First-principles data

rVV10 predicts that Ir$_{3}$Ge (#221) (constrained to the Ni$_{3}$Ge lattice) has a bulk modulus K of 782 GPa.
As measured, C2H6O6 (P21/c) at ambient pressure has a highest zone-centre phonon of 3498 cm⁻¹ (295 K, polarized infrared reflectance). PET-MAD-S 1.6+D3(BJ) (machine-learned potential) predicts that C$_{2}$H$_{6}$O$_{6}$ (#14) (external pressure of 3 GPa) (remark: without LO-TO splitting) has a highest Γ-point phonon frequency of 3140 cm-1.
DFT-r2SCAN predicts that Sn$_{2}$PtLaSi (#107) (constrained to the LaPtGe$_{2}$Si lattice) has a bulk modulus K of 185 GPa.
SOGGA predicts that NiMgGe$_{2}$ (#63) has an atomic volume of 16.1 A^3/atom.
vdW-DF-cx gives ordered Sn$_{0.5}$Si$_{1.5}$O$_{3}$ (#146) (R3 site ordering, fraction of unlike pairs = 50%) (remark: doubtful: it includes the strain energy of another functional's geometry) a relative energy taking the R3 atomic ordering with 46% unlike-species pairs as zero of -231.2 meV atom⁻¹.
DFT-r2SCAN predicts that AlWBa$_{2}$O$_{6}$ (#225) has a calculated electronic band gap of 0.00 eV.
Experimentally, LiHS (phase not stated) has a formation enthalpy of -254.4 kJ/mol. DFT-PBEsol predicts that lithium hydrosulfide (#26) has an E$_{f}$ of -0.79 eV atom⁻¹.
PBEsol+DMFT predicts that CoTaVSi$_{2}$ (#119) (constrained to the ZrTaCoSi$_{2}$ lattice) has a largest lasting magnetic moment of any d shell in the paramagnetic regime of 2.492 μ_B and an instantaneous d-shell moment (maximum over sites) of 2.905 μ_B.
PET-OMat-S (machine-learned potential) predicts that Co2Cu3Fe3 (Pm) has a Voigt–Reuss–Hill shear modulus of 53.64 GPa, an aggregate Young's modulus Y (VRH) of 144.7 GPa, an isotropic Poisson ratio (VRH) of 0.349, a polycrystalline longitudinal sound velocity of 5.200 km/s, a S-wave velocity of the polycrystalline material of 2.503 km/s and a Debye temperature from elastic constants of 370.7 K.
SG4 predicts that MgPb4SSe4 (I4/m) (-0.5% biaxial strain in the (001) plane) has an atomic volume of 26.0 A^3/atom.
DFT (LDA) predicts that ReSSe (P3m1) (remark: doubtful: it relaxed to a cell whose proportions differ from the given one's by over 8%) has an E$_{f}$ of -0.30 eV atom⁻¹.
DFT-HSE06 predicts that Pt$_{2}$La$_{3}$Ge$_{2}$ (#71) has an E$_{f}$ of -1.11 eV atom⁻¹.
DFT-r2SCAN predicts that Al$_{2}$HgPo$_{4}$ (#82) ((001) plane strained biaxially by +3%) has an atomic volume of 36.6 A^3/atom.
DFT-PBEsol gives NbPt2Co (P4/mmm) a calculated density of 15.85 g/cc, a nearest-neighbor distance averaged over all atoms of 2.696 Å, an a of 3.813 Å, a lattice constant c of 3.905 Å and a Pt-site bond length averaged over the 12 nearest neighbours of 2.718 Å.
HLE17 gives GaAuAg$_{2}$F$_{6}$ (#12) a m$_{e}$* of 0.87 m_e.
SevenNet-l3i5 (machine-learned potential) predicts that IrAg$_{2}$SrF$_{8}$ (#10) (remark: doubtful: it relaxed to a cell whose proportions differ from the given one's by over 8%; without LO-TO splitting) has a highest Γ-point phonon frequency of 536 cm-1.
DFT-r2SCAN predicts that MgHf$_{2}$C (#63) has an E$_{f}$ of -0.58 eV atom⁻¹.
DFT-r2SCAN gives BiAgSrBa (#216) an a of 8.233 Å, a calculated density of 6.450 g/cc, a nearest-neighbor distance averaged over all atoms of 3.565 Å, a shortest Sr–neighbor distance in the first coordination shell of 3.565 Å and a maximum first-shell bond length around strontium of 3.565 Å.
Experimentally, Cr2N (P-31m) has a volume of 9.97 Å³/atom (diffraction). DFT-r2SCAN gives β-Cr2N (P-31m) an atomic volume of 9.5 A^3/atom.
CHGNet 0.3.0+D3(BJ) (machine-learned potential) gives Zr$_{2}$HfS$_{5}$Te (#1) ((001) plane strained biaxially by +1%) an E$_{strain}$ of 0.867 meV atom⁻¹ and a direction-averaged in-plane stress σ$_{ip}$ (positive for tension) of 0.576 GPa.
BEEF-vdW gives krypton (#225) (external pressure of 6 GPa) a median energy of optical excitations of 12.88 eV.
HISS predicts that MoCuSe$_{4}$ (#2) has an atomic volume of 20.6 A^3/atom.
DFT-r2SCAN predicts that Zn$_{2}$PdCu$_{3}$Ca (#42) ((001) plane strained biaxially by +0.8%) has an E$_{strain}$ of 1.049 meV atom⁻¹ and a direction-averaged in-plane stress σ$_{ip}$ (positive for tension) of 1.306 GPa.
DFT-PBEsol predicts that Cu4CoAl5 (P4/mmm) (on the lattice of Ir4CoAl5) has a total magnetic moment per atom of 0.05 μ_B/atom.